DFT (LDA) gives InCu₅Sn₂ (Pmm2) a density of electronic states g(E) within roughly 0.2 eV on either side of the Fermi level of 0.298 states/eV per atom. DFT-r2SCAN predicts that AgZn₂GaO₄ (Aem2) has a median energy of optical excitations of 5.681 eV and an energy relative to the I-42m ordering of 37.11 meV/atom. EAM (force field) gives Ta3Mo5 (P4/mmm) a bulk modulus B_0 of 232 GPa. DFT-PBEsol gives Y₃TiAl₂O₉ (P-3m1) a ΔE_f of -3.24 eV per atom. SevenNet-l3i5 (machine-learned potential) gives Ca4SnGeSe6 (C2/m) a cell volume per atom of 26.5 Å³/atom. SevenNet-0+D3(BJ) (machine-learned potential) predicts that C₁₈H₈N₄O₂ (C2/m) (uniaxial strain ∥ [100]: +1%) has a strain energy of 0.025 meV/atom and a uniaxial stress (+ tensile, − compressive) of 0.025 GPa. DFT-r2SCAN gives LaAg5Se4 (C2/m) (-0.8% biaxial strain in the (100) plane) a cell volume per atom of 24.4 Å³/atom. DFT-PBEsol predicts that Mg₄Co₈Al₃Si (Pm-3m) has a v_L (polycrystal) of 7.025 km s⁻¹, a transverse elastic wave velocity in the polycrystal of 4.158 km s⁻¹ and a θ_D^el of 601.6 K. vdW-DF3-opt2 predicts that Sr₅Ag (P4/mmm) has a theoretical band gap E_g of 0.00 eV. DFT-r2SCAN predicts that Ni₃S (C2/m) has a cell volume per atom of 11.7 Å³/atom. PBEsol+DMFT gives CdMn₃Se₂Te₂ (R3m) (pressure: 1.5 GPa) (remark: not the ground state) a largest screened d-shell local moment in the paramagnetic phase of 4.429 μ_B and a max. instantaneous d moment of 4.477 μ_B. HSE06+D3 predicts that GeH₃Cl (Cmc2₁) (pressure: 4 GPa) has an a-axis length of 6.497 Å, a cell length b of 5.131 Å, a c of 7.746 Å, a mass density of 2.858 g/cm3, a mean nearest-neighbour (NN) spacing of 1.645 Å and a shortest Ge–neighbor distance in the first coordination shell of 1.504 Å. DFT-PBEsol gives Ir₂InB (Cmcm) a cell volume per atom of 13.6 Å³/atom. PET-OMAD-S (machine-learned potential) gives BaMgAg2Al (C2) a Hill shear modulus of 12.67 GPa, a modulus of elasticity (Hill average) of 34.74 GPa, a highest Gamma-point phonon wavenumber of the calculated cell of 237.6 cm⁻¹, an energy relative to the I-4m2 ordering of 1.043 meV/atom, a Hill-averaged Poisson ratio of 0.370 and a v_L (polycrystal) of 3.334 km s⁻¹. PET-OMAD-S (machine-learned potential) gives L12 Pt₃Ag (Pm-3m) (uniaxial strain ∥ [110]: +0.5%) a strain energy of 0.209 meV/atom and a uniaxial stress (+ tensile, − compressive) of 0.866 GPa. DFT (LDA) predicts that TiW2 (P63/mmc) has a cell volume per atom of 16.5 Å³/atom. DFT-HSE06 gives Nd₂MnIr₄As₃ (P-4m2) a theoretical band gap E_g of 0.00 eV. rev-vdW-DF2 predicts that VInSbF₆ (P3) (spin-parallel state) has an a-axis length of 5.867 Å, a c of 5.015 Å, a mass density of 4.459 g/cm3 and a mean nearest-neighbour (NN) spacing of 2.120 Å. DFT-HSE06 gives A-type Y₂O₃ (P-3m1) (-3.6% [1-100] uniaxial strain, lateral dimensions fixed) a theoretical lowest direct bandgap of 6.248 eV, a directional harmonic mean hole mass ⟨1/m_h*⟩⁻¹ of 0.881 m_e, a strain energy of 15.64 meV/atom and a uniaxial stress (+ tensile, − compressive) of -10.41 GPa. When unstrained Y2O3 (Ia-3) is measured, the optical gap is 5.61 eV (polycrystal, Tauc analysis of the UV absorption edge). DD-r2SCANH gives C₂H₈N₆NiS₂ (P2₁/c) a theoretical lowest direct bandgap of 4.989 eV. DFT-r2SCAN predicts that Ag₂CaSiS₄ (Pmn2₁) has an a-axis length of 8.524 Å, a cell length b of 6.729 Å, a c of 6.457 Å, a mass density of 3.695 g/cm3, a mean nearest-neighbour (NN) spacing of 2.301 Å and a shortest S–neighbor distance in the first coordination shell of 2.123 Å. DFT-r2SCAN gives Ga3Se2 (R-3m) a density of electronic states g(E) within roughly 0.2 eV on either side of the Fermi level of 0.256 states/eV per atom. HISS gives Au2CuIn (I4/mmm) a density of electronic states g(E) within roughly 0.2 eV on either side of the Fermi level of 0.214 states/eV per atom and an average band velocity magnitude at E_F of 16.93 10⁵ m/s. DFT-PBEsol predicts that Ti₃C₂ (P-3m1) has a bulk modulus B_0 of 167 GPa. PBEsol+DMFT predicts that VFeCoNi (Pmmm) has a theoretical band gap E_g of 0.00 eV. DFT-PBEsol gives PbHg₃S₂Se₂ (Fmm2) a softest optical mode frequency at q = 0 (negative if unstable) of 17.19 cm⁻¹. TM gives In2Ga2BAs5 (R3m) (remark: doubtful: it includes the strain energy of another functional's geometry) a ΔE_f of 0.00 eV per atom. DFT-PBEsol gives Sr₄Sb₂O (I4mm) a cell volume per atom of 29.9 Å³/atom. DFT-HSE06 predicts that Pb₂SnS₃ (Pmmn) (+0.5% isotropic strain within the (001) plane) has a theoretical lowest direct bandgap of 1.218 eV, a strain energy of 0.463 meV/atom and a direction-averaged in-plane stress σ_ip (positive for tension) of 0.625 GPa. rigid-ion Morse (force field) predicts that columbite-type SnO₂ (-3% isotropic strain within the (100) plane) has a cell volume per atom of 11.5 Å³/atom. Experiment gives unstrained SnO2 (P42/mnm) a volume of 11.97 Å³/atom (diffraction). LC-ωPBE predicts that Ta₂O₅ (Pnma) (at the lattice parameters of V₂O₅) has a theoretical lowest direct bandgap of 10.46 eV and a median energy of optical excitations of 16.21 eV. Experiment gives unstrained Ta2O5 (Amm2) a band gap of 4.0 eV (powder, diffuse reflectance). DFT (LDA) predicts that thiourea (CH₄N₂S) (Pnma) has a softest optical mode frequency at q = 0 (negative if unstable) of -53.31 cm⁻¹.